{"formula": "Ag₂GaO(BO₃)", "sg": "P3̄, no. 147", "xc": "r²SCAN", "cell volume per atom [Å³ per atom]": 11.8}
{"formula": "PbPaTe", "sg": "I4/mmm", "xc": "r2SCAN+rVV10", "cell volume per atom [Å³ per atom]": 28.9}
{"formula": "Ag₂Th₂N₂TeSe", "sg": "R3m, no. 160", "xc": "r²SCAN", "cell volume per atom [Å³ per atom]": 21.5}
{"formula": "B1 zinc(II) oxide", "measured": "ZnO (P63mc): volume = 11.90 Å³/atom (298 K, diffraction)", "xc": "r²SCAN", "cell volume per atom [Å³ per atom]": 9.7}
{"formula": "BiNi₂AlO₆", "sg": "Pna2₁, no. 33", "xc": "r2SCAN+U+rVV10", "cell volume per atom [Å³ per atom]": 11.0}
{"formula": "Ga₂TaSe₅", "sg": "P1, no. 1", "xc": "r2SCAN+rVV10", "cell volume per atom [Å³ per atom]": 24.9}
{"formula": "AlTiN", "sg": "R3̄m, no. 166", "xc": "r²SCAN", "cell volume per atom [Å³ per atom]": 11.4}
{"formula": "AgMo(PO₄)F₂", "sg": "Cmcm, no. 63", "xc": "r2SCAN+rVV10", "cell volume per atom [Å³ per atom]": 14.4}
{"formula": "InTeSe₂", "sg": "P4₂2₁2, no. 94", "xc": "r2SCAN+rVV10", "cell volume per atom [Å³ per atom]": 31.5}
{"formula": "CsFeTi2O6", "sg": "Immm", "xc": "r2SCAN+U+rVV10", "cell volume per atom [Å³ per atom]": 14.6}
{"formula": "PtSiS", "sg": "Pca21", "xc": "r²SCAN", "cell volume per atom [Å³ per atom]": 16.3}
{"formula": "Ir₂O₅", "sg": "C2/c, no. 15", "xc": "r2SCAN+rVV10", "cell volume per atom [Å³ per atom]": 10.5}